Calculated properties

1. CuTe, nanosheet, biaxial strain ε∥ = +1%: PBE+D3 (remark: without LO-TO splitting) ω_max(Γ) 197 cm^-1
2. YAlO3 (R32): SevenNet-0 (machine-learned potential) (remark: without LO-TO splitting) ω_max(Γ) 674 cm^-1
3. WNb2 (P-3m1): PET-OMat-S (machine-learned potential) (remark: without LO-TO splitting) ω_max(Γ) 206 cm^-1
4. Ti4Co7Ge3Si3 (R3m): PET-OMat-S (machine-learned potential) (remark: without LO-TO splitting) ω_max(Γ) 414 cm^-1
5. Ru2AsO (Pmm2): LDA (remark: without LO-TO splitting) ω_max(Γ) 307 cm^-1
6. PtS2 (P-3m1), +1.6% equibiaxial strain in (0001): LDA (remark: without LO-TO splitting) ω_max(Γ) 334 cm^-1 [experiment: PtS2 (P-3m1): highest zone-centre phonon 343 cm⁻¹ (film, Raman)]
7. ZnBi2SiO6 (R3): MACE-MPA-0 (machine-learned potential) (remark: without LO-TO splitting) ω_max(Γ) 681 cm^-1
8. wurtzite GaP (P63mc), +2% biaxial strain in the (10-10) plane: vdW-DF-cx (remark: without LO-TO splitting) ω_max(Γ) 348 cm^-1 [experiment: unstrained GaP (F-43m): highest zone-centre phonon 364.2 cm⁻¹ (far-infrared ellipsometry)]